DFT results

SevenNet-0 (machine-learned potential) gives a neutral Te vacancy in CuBiOTe (P4/nmm) (32-atom cell, from the pure elements) an E_f of 2.20 eV. SevenNet-l3i5 (machine-learned potential) predicts that the (10-10) surface of 1T-NiTe2 (P-3m1) (16.6 Å film) has a surface energy γ of 0.34 J m-2. HSE06@PBE gives the (10-10) surface plane of hexagonal cadmium telluride (4.0 Å thick layer) a calculated electronic band gap of 2.47 eV. Measurements on CdTe (P63mc) find a band gap of 1.47 eV (film, UV-Vis absorption). PBE predicts that Co3Ir (P63/mmc) has a cell volume per atom of 11.8 Å3/atom. PBEsol gives SnTiPb2O6 (I4mm) a unit-cell parameter a of 5.657 Å and a lattice constant c of 8.085 Å. r2SCAN+D3(BJ) gives an atomically thin sheet of Sn3MgO4 (Pmm2) (2 monolayers) (remark: doubtful) an E_vac − E_CBM of 3.74 eV. PBE+D3(BJ) gives the (110) surface plane of gallium antimonide (8.6 Å thick layer) (remark: doubtful: it includes the strain energy of another functional's geometry) a surface energy γ of 0.68 J m-2. LDA predicts that the (0001) surface plane of rhombohedral bismuth (15.3 Å thick layer) has a surface energy γ of 0.36 J m-2. When Bi (phase not stated) is measured, the mean surface energy is 0.5 J/m² (513 K). PET-OMat-S (machine-learned potential) gives the (111) surface of fluorite-type CoSi2 (Fm-3m) (12.4 Å film) a surface energy γ of 1.28 J m-2. PBE+D3(BJ) predicts that a neutral vacancy on the selenium sublattice in niobium diselenide (P6_3/mmc) (24-atom simulation cell, Nb-rich chemical potentials) has an E_f of 1.30 eV. LDA gives P substituting for C in HfZrC2 (R-3m) (1 in 14) (remark: doubtful: it includes the strain energy of another functional's geometry) a ΔE_sub of 0.18 eV. PBEsol predicts that the (10-10) surface plane of aluminum nitride (16.3 Å thick layer) (remark: doubtful: it includes the strain energy of another functional's geometry) has a surface energy γ of 2.29 J m-2. MACE-MPA-0+D3(BJ) (machine-learned potential) predicts that the neutral oxygen self-interstitial in ordered Mg2Ge0.5Si0.5O4 (P3m1) (28-atom cell, chemical potentials of the pure elements) has an E_f of 1.64 eV. RPBE predicts that VNb4Ta3C2N6 (Cm) (remark: doubtful: it includes the strain energy of another functional's geometry) has a Ta3Nb4VN8–Ta3Nb4VC8 mixing energy (Cm endmembers as reference) of -23.89 meV per atom. vdW-DF-C09 gives an atomically thin sheet of SnTiZrHfS8 a valence band maximum below the vacuum level of 6.22 eV. PBEsol predicts that a neutral W vacancy (site 2 of 2) in W2MoCrN4 (Cm) (24-atom cell) has a D(E) averaged from about 0.4 eV below to about 0.4 eV above EF of 0.444 states/eV per atom, a spin polarization near the Fermi level of 11.46 % and a largest atomic spin magnetic moment of 1.170 μB. PET-OMat-S (machine-learned potential) gives the (110) surface plane of Ni3CoB2 (Fmm2) (7.3 Å thick layer) a surface energy γ of 2.36 J m-2. PBE+D3(BJ) predicts that Cl substituting for Se (site 8 of 8) in InGa7Se8 (Pm) (12.5% Cl) has a unit-cell parameter a of 6.623 Å, a lattice parameter b of 3.796 Å, a lattice constant c of 15.98 Å, a mean dopant-site bond length (CN = 3) of 2.791 Å and a volume change per atom of -0.020 %. PBE+D3(BJ) predicts that an atomically thin sheet of ZrHf2S6 (R-3) (1 monolayer) has a valence band maximum below the vacuum level of 6.35 eV. LDA gives an atomically thin sheet of ordered Sn0.5Ge0.5Se2 (P2/m) (2 monolayers) (remark: doubtful) a D(E) averaged from about 0.2 eV below to about 0.2 eV above EF of 0.141 states/eV per atom. optB88-vdW predicts that ordered Zn0.25Cd0.75O (Pm-3m) has an enthalpy of formation of -1.46 eV atom⁻¹. PBEsol gives neutral sulfur on the copper site in lautite (CuAsS) (24-atom cell, chemical potentials of the pure elements) an E_f of 1.90 eV. r2SCAN predicts that the (110) surface plane of CsCl-type RuAl (10.6 Å thick layer) has a D(E) averaged from about 0.2 eV below to about 0.2 eV above EF of 0.930 states/eV per atom. r2SCAN gives NbTaScYO8 (P2) a crystallographic density Dx of 6.115 g cm⁻³, a mean nearest-neighbour (NN) spacing of 1.959 Å, a unit-cell parameter a of 4.982 Å, a lattice parameter b of 5.643 Å, a lattice constant c of 5.184 Å and a β (conventional cell) of 93.46 degrees. PBEsol gives the (10-10) surface plane of Hf3CN2 (P-3m1) (5.6 Å thick layer) (remark: doubtful: it includes the strain energy of another functional's geometry) a surface energy γ of 3.08 J m-2. PBE predicts that the (001) surface of rock-salt ZrN (Fm-3m) (11.5 Å film) has a surface energy γ of 1.39 J m-2. PBE+D3 predicts that the (110) surface plane of thortveitite-type cadmium pyroarsenate (10.9 Å thick layer) has an E_vac − E_CBM of 5.33 eV. PBE+D3 predicts that an atomically thin sheet of ordered In0.5Ga0.5Se (R3m) (1 monolayer) has a calculated minimum direct band gap of 1.644 eV. revPBE gives a neutral H interstitial in Pb2HfZrO6 (R3m) (30-atom cell) a net spin magnetization integrated over the cell of 1 μB and a largest atomic spin magnetic moment of 0.317 μB. r2SCAN predicts that a substitutional gold impurity at the palladium site in full-Heusler Pd2LiGe (1/16 substitution) has a ΔE_sub of 0.75 eV. PBEsol gives the (111) surface plane of vacancy-ordered double perovskite cesium tellurium iodide (20.1 Å thick layer) a calculated electronic band gap of 1.24 eV. Experimentally, bulk Cs2TeI6 (Fm-3m) has an optical gap of 1.52 eV (optical). PBE predicts that the (110) surface of B2 CoFe (Pm-3m) (8.0 Å film) has a WF of 4.82 eV.